First-principles data

At the DFT-r2SCAN level, LiGaS2 (I-42d) shows a directionally averaged hole effective mass (harmonic mean) of 0.624 m₀.
At the PET-OMat-S (machine-learned potential) level, Cs$_{2}$K$_{2}$BeBi$_{2}$ (R3m) shows a speed of sound (shear waves, polycrystal) of 1.226 km/s and a Debye temperature from elastic wave velocities of 110.1 K.
At the DFT-r2SCAN level, chalcopyrite-type CuPN$_{2}$ ((110) plane strained biaxially by -0.8%) shows an ε$_{⊥}$ (normal to the (110) plane) of 0.650 %.
At the DFT-PBEsol level, CGSe (P$\bar{4}$m2) shows a V/N of 21.5 Å³ per atom. When CuGaSe2 (I-42d) is measured, the volume is 21.76 Å³/atom (293 K, diffraction).
According to HISS, Mo$_{4}$SiCN$_{2}$ (Pmm2) has a V/N of 11.0 Å³ per atom.
According to DFT-HSE06, TiSn$_{2}$O$_{6}$ (P$\bar{3}$1m) has a calculated smallest valence-to-conduction band gap at the same k-point of 4.256 eV.
At the DFT-r2SCAN level, In$_{3}$GaTeSe$_{3}$ (Pm) shows an enthalpy of formation of -0.54 eV per atom.
At the MACE-MPA-0+D3(BJ) (machine-learned potential) level, CaAgAsO$_{4}$ (Cmcm) shows a minimum optical phonon frequency ω$_{min}$ at the Γ point (imaginary modes negative) of 31.46 cm^-1.